Calculations on the (001) surface of monoclinic Ca2Pd2Au3 (C2/m, no. 12) (12.8 Å film) with HISS yield a calculated Eg of 0.00 eV. With HSE06, we obtain for Ba2Pd6GeAs (R-3m) a calculated Eg of 0.00 eV. Calculations on tetragonal KRbCl4F2 (P4/mmm, no. 123) with r2SCAN yield a calculated Eg of 2.74 eV. Calculations on monoclinic CsVSe2 (C2/c, no. 15) with HSE06 yield a calculated Eg of 0.91 eV. When AgF2 (alpha-AgF2, Pbca) is measured, the band gap is 2.2 eV (ceramic, spectroscopic ellipsometry). Calculations on tetragonal AgF2 (I4/mcm, no. 140) with PBEsol (remark: doubtful: the gap is so narrow that the bands may be crossed or inverted) yield a calculated Eg of 0.05 eV. Calculations on the (110) surface of VPd (Pnma) (9.8 Å film) with r2SCAN (remark: doubtful) yield a calculated Eg of 0.00 eV. Calculations on a slab cut parallel to the (001) plane of Lu2ZrO5 (about 11 Å thick (on the ordered crystal's own axes), with La for the outermost Lu) with HSE12s+SOC yield a calculated Eg of 3.27 eV. With HSE06, we obtain for the (001) surface of orthorhombic V2Pt (Fmmm, no. 69) (11.7 Å film) a calculated Eg of 0.00 eV. With r2SCAN, we obtain for orthorhombic Pb5STeSe3 (Imm2, no. 44) a calculated Eg of 0.60 eV. With PBEsol, we obtain for orthorhombic Cu4ScInAl2Se8 (Amm2, no. 38) a calculated Eg of 0.37 eV. With LDA, we obtain for orthorhombic Ti3V2Mo (Cmmm, no. 65) (remark: not the ground state; doubtful) a calculated Eg of 0.00 eV. Calculations on tetragonal BaPtGa3 (I4mm, no. 107) with HSE06 yield a calculated Eg of 0.00 eV. Calculations on the (11-20) surface of Li2Ba2SbBi (P-6m2) (4.9 Å film) with r2SCAN yield a calculated Eg of 0.94 eV. With HSE06, we obtain for Cd3ZnS4 (Cm) a calculated Eg of 2.32 eV. Calculations on rhombohedral InGa2AlO6 (R-3, no. 148) with HSE03 yield a calculated Eg of 4.18 eV. Calculations on monoclinic Co3NiS8 (C2/m, no. 12) with r2SCAN yield a calculated Eg of 0.00 eV. Calculations on the (110) surface of tetragonal FeRhPd (P4/nmm, no. 129) (5.7 Å film) with BLYP yield a calculated Eg of 0.00 eV. Calculations on the (100) surface of tetragonal ScTe4 (P4/mcc, no. 124) (12.6 Å film) with HSE06 yield a calculated Eg of 0.90 eV. With HSE06, we obtain for TaWAs2 (Pmn21) a calculated Eg of 0.00 eV. With HSE06, we obtain for ScYAsSb (R3m) a calculated Eg of 0.00 eV. With HSE06, we obtain for the (010) surface of orthorhombic Fe5As (Cmmm, no. 65) (17.8 Å film) a calculated Eg of 0.00 eV. With r2SCAN, we obtain for tetragonal MgInAl (P4/nmm, no. 129) a calculated Eg of 0.00 eV. Calculations on the (100) surface of tetragonal Ag4Zn5 (I4/mmm, no. 139) (8.2 Å film) with HSE06 yield a calculated Eg of 0.00 eV. With rev-vdW-DF2, we obtain for LaOs2Ga2C (P4/mmm) a calculated Eg of 0.00 eV.